DFT results

ZrTi₃N₄ (I4/mmm, no. 139) by r2SCAN -> mean atomic volume 10.2 Å³ per atom
scandium digermanide (Fddd, no. 70) by PBEsol -> mean atomic volume 19.2 Å³ per atom
Pd₂CuSn₄ (C2/m, no. 12) by HSE06 -> mean atomic volume 20.8 Å³ per atom
RbCdIrCl₆ (P312, no. 149) by r2SCAN+rVV10 -> mean atomic volume 29.0 Å³ per atom
Cd₂ZnHg₃S₅Te (P1, no. 1) by Stillinger-Weber (force field) -> mean atomic volume 25.4 Å³ per atom
ScAuAg (P4/nmm) by r2SCAN -> mean atomic volume 18.5 Å³ per atom
Ti3PdAl2 (Cmmm) by PBEsol -> mean atomic volume 15.4 Å³ per atom
Sc₃InGaN₅ (Imm2, no. 44) by HSE06 -> mean atomic volume 11.2 Å³ per atom
strontium carbonate (P2₁/m, no. 11) by r2SCAN -> mean atomic volume 13.4 Å³ per atom [measured: SrCO3 (Pnma): volume = 12.84 Å³/atom (diffraction)]
Sr₄CaZn (P4/mmm, no. 123) by r2SCAN -> mean atomic volume 44.5 Å³ per atom
wurtzite beryllium oxide (P6₃mc, no. 186) by MACE-MPA-0 (machine-learned potential) -> mean atomic volume 7.1 Å³ per atom [measured: volume = 6.90 Å³/atom (diffraction)]
Zr₅TiPt₄Ni₂ (Pm, no. 6) by MACE-MPA-0 (machine-learned potential) -> mean atomic volume 18.1 Å³ per atom
Pb₅SSe₂Te₂ (I4mm, no. 107) by PBEsol -> mean atomic volume 30.1 Å³ per atom
Sc₅ZrN₆ (C2/m, no. 12) by PBEsol -> mean atomic volume 11.2 Å³ per atom
TaV₂Mn₃ (P4/mmm, no. 123) by MACE-MPA-0 (machine-learned potential) -> mean atomic volume 12.8 Å³ per atom
NiPtSn (P21/m) by r2SCAN -> mean atomic volume 16.2 Å³ per atom
LaScAl2O6 (P4/mmm) by PBEsol -> mean atomic volume 10.1 Å³ per atom
V₂Pd₅Au (I4/mmm, no. 139) by r2SCAN (remark: not the ground state) -> mean atomic volume 15.0 Å³ per atom
Hf₅NbRu₄ (P4/mmm, no. 123) by PET-OMAD-S (machine-learned potential) -> mean atomic volume 17.1 Å³ per atom
SrRhZn (P4/nmm) by r2SCAN -> mean atomic volume 23.6 Å³ per atom
beta-dichromium nitride (P3̄1m, no. 162) by r2SCAN -> mean atomic volume 9.5 Å³ per atom [measured: volume = 9.97 Å³/atom (diffraction)]
LaCuHf₂N₄ (Cmcm, no. 63) by HSE06 -> mean atomic volume 12.6 Å³ per atom
Cs3K3H4F2 (C2) by PBEsol -> mean atomic volume 25.0 Å³ per atom
Cd₂Zn₂S₃Te (R3m, no. 160) by PET-OMat-S (machine-learned potential) -> mean atomic volume 25.2 Å³ per atom